crystal  space group  system  theory  remark  result  experiment
HfPtS3Te  P3m1  -  vdW-DF3-opt2  -  volume 22.8 Å³/atom  -
TiNb5Si3  R3  -  r²SCAN  -  density 6.258 g/cm³; mean distance to the nearest neighbour 2.524 Å; lattice constant a 5.852 Å; lattice constant c 16.02 Å; mean distance from the Si site to its 6 nearest neighbours 2.531 Å  -
ScICl  P1  -0.75% biaxial strain in the (001) plane  r²SCAN+D3(BJ)  -  lattice constant a 7.426 Å; lattice constant b 7.534 Å; lattice constant c 7.841 Å; density 3.963 g/cm³; mean distance to the nearest neighbour 2.683 Å; shortest distance from Cl to its first shell of neighbours 2.542 Å  -
Sr2ScRuO6  Fm-3m  -  PBEsol  not the ground state  density of states within about 0.4 eV of the Fermi level 0.304 states/eV per atom; spin polarisation near the Fermi level 17.56 %; largest spin moment on one atom 1.571 μB  Sr2ScRuO6 (P21/c): ordered moment 1.97 μB (for Ru, 3 K, neutron powder diffraction)
C2H8IN  C2/m  pressurized to 1.5 GPa  PET-OMAD-S+D3(BJ) (machine-learned potential)  doubtful: it relaxed to a cell whose proportions differ from the given one's by over 8%  lowest optical phonon at the zone centre (negative if imaginary) 23.69 cm⁻¹  -
Ir8FeCo  Cmmm  -  MACE-MPA-0 (machine-learned potential)  -  formation energy -0.01 eV/atom  -
CoCu  C2  -  EAM (force field)  -  lowest optical phonon at the zone centre (negative if imaginary) 120.9 cm⁻¹  -
Zr3Sc3Rh4In6  Amm2  pressurized to 8 GPa  r²SCAN  -  volume 18.7 Å³/atom  -
TaTi3C4  Pm-3m  in the Hf3TaC4 lattice  PBEsol  -  bulk modulus 147 GPa  -
Hf4Ir2Co  R-3m  -  PBEsol+DMFT  -  calculated band gap 0.00 eV  -
In2Cu3SnSb3  Cm  -3% strain applied along the [010] axis  PBEsol  -  uniaxial stress, positive in tension -0.264 GPa  -
face-centered cubic argon  -  pressurized to 3 GPa  vdW-DF3-opt1  -  volume 26.1 Å³/atom  -